| Formula | Symmetry | System | Functional | V/N [A^3/atom] | experiment |
|---|---|---|---|---|---|
| YbZnS2 | R-3m | - | MACE-MPA-0 (machine-learned potential) | 19 | - |
| MnFePt2 | Pmmm | [010] axis strained uniaxially by +1.6% | DFT (PBE) | 14 | - |
| Zn2SeTe | R3m | -3% (0001) biaxial strain | Stillinger-Weber (force field) | 25 | - |
| NbW2CN2 | Cm | +0.75% (001) biaxial strain | PET-MAD-S 1.6 (machine-learned potential) | 11 | - |
| GeSi2O6 | C222 | +1% (100) biaxial strain | DFT (PBEsol) | 15 | - |
| InAl3C3 | P-6m2 | - | DFT (PBE) | 14 | - |
| PtNi3Ge2Si2 | Pm | at 6 gigapascals | DFT (PBE) | 13 | - |
| ScInGaAlO6 | R3 | +1.5% biaxial strain in the (0001) plane | PET-OMAD-S (machine-learned potential) | 11 | - |
| AuGaSSe | Cm | - | PBE+D3(BJ) | 21 | - |
| CoFe | R-3m | - | DFT (PBEsol) | 11 | CoFe (Pm-3m): volume = 11.66 Å³/atom (diffraction) |
| Sc5AlN6 | R3 | - | DFT (PBE) | 13 | - |
| collapsed tetragonal Ca122 | - | - | SevenNet-0 (machine-learned potential) | 17 | - |
| In3PAs2 | Pmm2 | -2% (001) biaxial strain | MACE-MPA-0 (machine-learned potential) | 28 | - |
| Na2EuCP2 | P2_1/c | - | PBE+U | 24 | - |
| BiScO3 (bismuth scandate) | Pnma | [100] axis strained uniaxially by -1.5% | SevenNet-l3i5 (machine-learned potential) | 13 | unstrained BiScO3 (C2): volume = 13.73 Å³/atom (diffraction) |
| ScInO3 | R32 | +3% biaxial strain in the (0001) plane | DFT (PBEsol) | 12 | - |